First-principles data

crystal; symmetry; system; theory; remark; result; experimental value
lanthanum zinc titanate; R-3; -; DFT-PBEsol; -; "min. optical phonon freq. at Γ (imag. as negative) -50.20 cm-1; average high-frequency dielectric constant 5.716; n∞ (orientational average) 2.391; linear birefringence (e-ray index minus o-ray index) -0.083"; -
ordered Sn0.125Si0.875; Pmm2; at p = 1 GPa; DFT-PBEsol; -; computed band gap 0.15 eV; -
As1 Ba2; I4/mmm; -; PET-MAD-S 1.6 (machine-learned potential); -; volume per atom 37.9 A^3/atom; volume = 38.07 Å³/atom (diffraction)
Al1 Ga1 Se5; I-4; at p = 1 GPa; HSE12s; -; computed band gap 2.38 eV; -
Sr2PbSiCl2; C2/c; -; DFT-PBEsol; doubtful: it relaxed to a cell whose proportions differ from the given one's by over 8%; "modulus of rigidity (Hill average) 7.06 GPa; polycrystalline Young's modulus (Hill) 19.44 GPa; Γ-point frequency of the computational cell's topmost phonon branch 318.9 cm-1; E_mix (ref. Sr3SiCl2 and Pb3SiCl2, both Immm) -157.3 meV atom⁻¹; Poisson's ratio νH in the Hill approximation 0.377; vL (polycrystal) 2.849 km/s"; -
trigonal selenium; P3121; under biaxial strain of -0.75% in the (10-10) plane; vdW-DF2; -; "elastic strain energy 0.470 meV atom⁻¹; average in-plane normal stress (+ tensile, − compressive) -0.304 GPa"; -
Li2 Y1 Zr1; Fm-3m; at the lattice parameters of YZrZn2; PBEsol+SOC; -; N(E) within ~0.2 eV of EF 1.332 states/eV per atom; -
Al1 Hf1 Rh4 Zn2; P4/mmm; -; PET-MAD-S 1.6 (machine-learned potential); -; "C44 103.8 GPa; Poisson's ratio νH in the Hill approximation 0.289; vL (polycrystal) 5.257 km/s; transverse acoustic velocity vT in polycrystalline form 2.863 km/s; elastic Debye temperature θD 392.0 K"; -
Al2 Mg1 Se4; P-42m; -; DFT (LDA); -; min. optical phonon freq. at Γ (imag. as negative) 84.07 cm-1; -
Ag1 Cu1 Ti2; P4mm; -; PET-MAD-S 1.6 (machine-learned potential); -; volume per atom 15.6 A^3/atom; -
Ca1 Cl1 N1 Sr1; R3m; -; hybrid DFT (HSE06); -; computed band gap 3.19 eV; -
Cd2 Ti1; P6/mmm; -; rMS-RPBEl; -; "N(E) within ~0.2 eV of EF 1.006 states/eV per atom; mean carrier speed at the Fermi energy 2.598 10⁵ m/s; spin polarization P close to the Fermi level 49.51 %; max. atomic spin moment ms 1.070 Bohr magnetons"; -
ordered Mg0.5Zn0.5Se; P3m1; -2% strain applied along the [0001] axis; DFT-PBEsol; -; "elastic strain energy 2.400 meV atom⁻¹; uniaxial stress σ (positive in tension) -1.438 GPa"; -
Al1 Mn1 Ni1; P4/nmm; -; DFT-PBEsol; -; "C33 250.5 GPa; C44 154.8 GPa; Poisson's ratio νH in the Hill approximation 0.283; vL (polycrystal) 7.028 km/s; transverse acoustic velocity vT in polycrystalline form 3.865 km/s; elastic Debye temperature θD 572.3 K"; -
Ba2 Hg1 Ni1; R3m; at the lattice parameters of Ba2NiZn; DFT (LDA); -; computed band gap 0.00 eV; -
Ag2 Ca1 Mg1; C2/m; -; DFT-PBEsol; -; volume per atom 22.0 A^3/atom; -